Simulation summary

ZrSnTe$_{4}$, 2D form; DFT-PBE; lattice parameter a: 3.978 angstrom; lattice parameter b: 7.264 angstrom; average distance from each atom to its closest neighbor: 2.923 angstrom; geometric thickness (center to center of the outermost atoms): 3.574 angstrom; d$_{min}$(Zr–first shell): 2.909 angstrom; maximum distance from Zr to its first-shell neighbors: 2.921 angstrom
NiAs-type iron monoselenide; DFT-PBEsol; total magnetic moment per atom: 1.16 μ_B/atom
GeSn$_{2}$N$_{4}$ in Pm, No. 6; PET-OMat-S (machine-learned potential); formation energy from the elements: 0.18 eV atom⁻¹
α-titanium in P6$_{3}$/mmc, No. 194, at a pressure of 2 GPa; GFN1-xTB (tight binding); enthalpy with the P6/mmm phase taken as zero: -152.3 meV atom⁻¹
KLaZrTiO$_{6}$ in F-43m, No. 216; DFT-PBEsol (remark: doubtful); m$_{h}$* (harmonic average over directions): 1.297 m₀
CoCuIn in P3m1, No. 156; SevenNet-l3i5 (machine-learned potential); cell volume per atom: 14.6 Å^3/atom
CuAsSe2 in I-42d; PET-OMAD-S (machine-learned potential); formation energy from the elements: 0.02 eV atom⁻¹ [measured: CuAsSe2 (phase not stated): formation enthalpy -73.8 kJ/mol (298 K, EMF)]
AlB$_{3}$N$_{4}$ in Imm2, No. 44; HSE06@PBE; theoretical direct gap E$_{g}$,dir: 4.253 eV
FeBi$_{2}$Se$_{4}$, 2D form, +1.5% in-plane biaxial strain; DFT-HSE06; total magnetic moment per atom: 0.57 μ_B/atom
TaNbS$_{5}$ in Amm2, No. 38; DFT-r2SCAN; average DOS within approximately ±0.2 eV of the Fermi level: 0.504 states/eV per atom
L11 PtCu in R-3m, -1% biaxial strain in the (0001) plane; DFT-PBE (remark: doubtful); average DOS within approximately ±0.2 eV of the Fermi level: 0.420 states/eV per atom
InCuO in Cmme, No. 67; DFT-PBE; average DOS within approximately ±0.4 eV of the Fermi level: 0.157 states/eV per atom
Cd$_{2}$HgS$_{2}$Te in P3m1, No. 156; PET-OMAD-S (machine-learned potential); bulk elastic modulus: 51 GPa
rutile tungsten(IV) oxide in P4$_{2}$/mnm, No. 136; DFT-r2SCAN (remark: doubtful: it includes the strain energy of another functional's geometry); formation energy from the elements: -2.01 eV atom⁻¹ [measured: WO2 (P21/c): formation enthalpy -563 kJ/mol, or -1.95 eV/atom (298 K)]
CdMnS$_{2}$ in Cm, No. 8; DFT-r2SCAN; maximum site-projected spin moment: 4.357 Bohr magnetons
ordered GaTe$_{0.5}$Se$_{0.5}$ in P6$_{3}$mc, No. 186, (0001)-plane biaxial strain: +1.5%; r2SCAN+rVV10; cell volume per atom: 28.1 Å^3/atom
B1 rubidium fluoride, (110)-plane biaxial strain: -2%; GLLB-SC; conduction-band effective mass: 0.53 m₀
La$_{3}$Si$_{2}$N$_{3}$O$_{4}$ in I-4m2, No. 119; DFT-PBE; m$_{h}$* (harmonic average over directions): 1.072 m₀
ordered Sc$_{0.5}$In$_{0.25}$Ga$_{0.25}$N in Cmmm, No. 65; GW (G0W0 from PBE); theoretical energy gap: 0.76 eV
Pb$_{2}$ZrRuO$_{6}$ in C2/m, No. 12; DFT-PBEsol; average DOS within approximately ±0.2 eV of the Fermi level: 0.297 states/eV per atom; DOS spin polarization near E$_{F}$: -94.79 %; maximum site-projected spin moment: 1.056 Bohr magnetons
GaBPSb in Pmm2; DFT-PBE; min. optical phonon freq. at Γ (imag. as negative): 88.45 cm^-1
MgGeO$_{2}$ in Cmc2$_{1}$, No. 36, uniaxial strain ∥ [010]: +1.5%; DFT (LDA); m$_{h}$* (harmonic average over directions): 0.995 m₀
cubic perovskite lanthanum titanium trioxide, (001)-plane biaxial strain: +1.2%; PET-MAD-S 1.6 (machine-learned potential); cell volume per atom: 12.3 Å^3/atom [measured: unstrained LaTiO3 (Pm-3m): volume 12.05 Å³/atom (diffraction)]
lead nickel tungstate in Fm-3m, No. 225, uniaxial [001] strain of +2%, laterally clamped; DFT-HSE06; theoretical energy gap: 3.52 eV
wurtzite BeO in P63mc, +2.4% biaxial strain in the (0001) plane; DFT-PBE; min. optical phonon freq. at Γ (imag. as negative): 332.2 cm^-1; one-third of the trace of the high-frequency dielectric tensor: 3.106 [measured: unstrained BeO (P63mc): electronic permittivity 3 (optical dielectric constant)]
Zr$_{3}$Si$_{3}$N$_{8}$ in Pm, No. 6, lattice parameters set to Ge$_{3}$Si$_{3}$N$_{8}$ values; DFT-PBE; average distance from each atom to its closest neighbor: 1.780 angstrom; mean bond length between the Zr site and its 4 nearest neighbours: 2.009 angstrom
A-type Lu2O3 in P-3m1; PBE+D3; theoretical direct gap E$_{g}$,dir: 3.756 eV [measured: Lu2O3 (Ia-3): band gap 5.5 eV (optical edge)]
W3ReSe8 in P-6m2; PBE+D3(BJ); cell volume per atom: 19.7 Å^3/atom
Ga2AlAs3 in I-4m2; r2SCAN+D3(BJ); m$_{h}$* (harmonic average over directions): 0.177 m₀; isotropic shear modulus μ (Hill approximation): 46.80 GPa; VRH Young's modulus: 116.9 GPa; Hill-averaged Poisson ratio: 0.249; hardness (Vickers, empirical estimate): 7.067 GPa
CaFeO2 in P4/mmm; DFT-PBEsol (remark: doubtful: it includes the strain energy of another functional's geometry); formation energy from the elements: -2.10 eV atom⁻¹
LiBaGaF$_{6}$ in P-31c, No. 163, uniaxial [0001] strain of +1%, laterally clamped; DFT-PBE; average distance from each atom to its closest neighbor: 2.030 angstrom; d$_{min}$(Ga–first shell): 1.935 angstrom; maximum distance from Ga to its first-shell neighbors: 1.935 angstrom
Y2TaNbO8 in C2, -1.5% uniaxial strain along [001]; DFT-PBEsol (remark: without LO-TO splitting); highest optical phonon frequency at Γ: 809 cm^-1